{"compound": "MgPd₄Zn₂Ga", "space_group": "P4/mmm", "method": "optPBE-vdW", "E_f [eV/atom]": -0.61}
{"compound": "TiHfNiAu", "space_group": "P4mm", "system": "fixed TiTaNiAu cell", "method": "DFT (LDA)", "calculated energy gap [eV]": 0.00}
{"compound": "Au₃VSSe₃", "space_group": "R3m", "system": "fixed Ag₃VSSe₃ cell", "method": "DFT-PBEsol", "calculated energy gap [eV]": 0.40}
{"compound": "MgPt₂Al", "space_group": "I4/mmm", "method": "DFT-PBEsol", "volume [Å3/atom]": 14.6}
{"compound": "Mn₃Si (trimanganese silicide)", "space_group": "Pm3̄n", "method": "hybrid DFT (HSE06)", "remark": "doubtful", "volume [Å3/atom]": 15.4, "lab value": "Mn3Si (Fm-3m): volume = 11.67 Å³/atom (diffraction)"}
{"compound": "ScLiGaAl", "space_group": "Pmmm", "method": "SevenNet-l3i5 (machine-learned potential)", "remark": "doubtful: it relaxed to a cell whose proportions differ from the given one's by over 8%", "lowest ω_opt(Γ) (< 0 if imaginary) [cm⁻¹]": 104.1}
{"compound": "Ba₂MgS₃", "space_group": "P3̄m1", "method": "PET-OMat-S (machine-learned potential)", "lowest ω_opt(Γ) (< 0 if imaginary) [cm⁻¹]": 63.71}
{"compound": "Ir₂CuTa", "space_group": "Fm3̄m", "method": "DFT (r2SCAN)", "E_f [eV/atom]": -0.46}